Crystal; Symmetry; Case; Theory; Remark; Result; experiment
In2AsP; P4/mmm; +0.75% shear strain between [001] and [110]; BEEF-vdW; -; DOS near EF (about ±0.2 eV) 0.636 states/eV per atom; -
Pt7 Ru2; P-31m; -; r²SCAN+SOC; -; DOS near EF (about ±0.2 eV) 1.339 states/eV per atom; -
RuRh4Ni5; P3m1; -; DFT-PBEsol; -; "DOS near EF (about ±0.2 eV) 1.667 states/eV per atom; spin polarisation near the Fermi level -35.08 %; maximum site-projected spin moment 0.784 μ_B"; -
Cr1 Fe3; Pmmn; -; DFT-r2SCAN; -; "DOS near EF (about ±0.2 eV) 1.289 states/eV per atom; modulus of rigidity (Hill average) 162.3 GPa; Young's modulus (Voigt–Reuss–Hill average) 414.6 GPa; Poisson's ratio (Voigt–Reuss–Hill average) 0.277; polycrystalline longitudinal elastic wave velocity vl 7.684 km s⁻¹; transverse sound velocity vt of the polycrystalline aggregate 4.268 km s⁻¹"; -
blue gold (AuIn2); -; +0.75% uniaxial deformation along [111]; DFT (LDA); -; "DOS near EF (about ±0.2 eV) 0.344 states/eV per atom; avg. Fermi velocity vF 11.63 10⁵ m/s"; -
full-Heusler Co2FeSi; -; -1.5% uniaxial deformation along [111]; PBEsol+SOC; -; "DOS near EF (about ±0.2 eV) 1.188 states/eV per atom; maximum site-projected spin moment 2.651 μ_B; maximum on-site orbital magnetic moment (absolute value) 0.066 μ_B"; unstrained Co2FeSi (L2_1 full Heusler, Fm-3m): ordered moment 2.6 μB (for Fe, 300 K, XMCD at L2)
Ag1 Cu6 Ni1; P2/m; at 5 gigapascals; DFT-r2SCAN; -; DOS near EF (about ±0.2 eV) 0.340 states/eV per atom; -
Ge3 Nb2 Zr2; C2/m; (001) biaxial strain, ε∥ = +2.25%, ε⊥ = 0; r²SCAN+SOC; -; DOS near EF (about ±0.2 eV) 0.419 states/eV per atom; -
In3 Mn1 Ru2; P4/mmm; -; DFT-PBEsol; -; "DOS near EF (about ±0.2 eV) 0.572 states/eV per atom; spin polarisation near the Fermi level -29.71 %; maximum site-projected spin moment 3.078 μ_B; magnetocrystalline anisotropy per atom (positive favours an easy axis over an easy plane) -0.079 meV/atom; MAE density (easy axis if positive) -0.774 MJ/m³; μ_orb of the most magnetic element 0.038 μ_B"; -
Au1 Rh2 Y3; P4/mmm; -; HSEsol; doubtful; DOS near EF (about ±0.2 eV) 0.479 states/eV per atom; -
MnPtNi2; P4/mmm; -; PBEsol+SOC; -; "DOS near EF (about ±0.2 eV) 1.054 states/eV per atom; maximum site-projected spin moment 3.265 μ_B; maximum on-site orbital magnetic moment (absolute value) 0.073 μ_B"; -
calcium disilicide; P42/mnm; -; DFT-r2SCAN; -; DOS near EF (about ±0.2 eV) 0.256 states/eV per atom; -
Fe3 Ni4 Pt1; C2/m; -4.5% biaxial strain parallel to (010); DFT-PBEsol; -; "DOS near EF (about ±0.2 eV) 0.796 states/eV per atom; spin polarisation near the Fermi level -50.25 %; maximum site-projected spin moment 2.732 μ_B; elastic strain energy 43.25 meV/atom; half-trace of the in-plane stress tensor (compression negative) -14.65 GPa"; -
Mn3 Nb2 Ti1; P4/mmm; +2.4% uniaxial deformation along [001]; DFT-r2SCAN; -; "DOS near EF (about ±0.2 eV) 0.527 states/eV per atom; spin polarisation near the Fermi level -46.57 %; maximum site-projected spin moment 0.655 μ_B; elastic strain energy 8.043 meV/atom; σ_uniaxial (tensile > 0) 7.553 GPa"; -
Ag3Pd2Sn; C2; at 7.5 GPa; AM05; -; DOS near EF (about ±0.2 eV) 0.338 states/eV per atom; -
Sc4Ag2MgAl; R-3m; +2.25% uniaxial strain along [11-20], other dimensions held; DFT-PBEsol; -; "DOS near EF (about ±0.2 eV) 1.073 states/eV per atom; elastic strain energy 4.105 meV/atom; σ_uniaxial (tensile > 0) 2.904 GPa"; -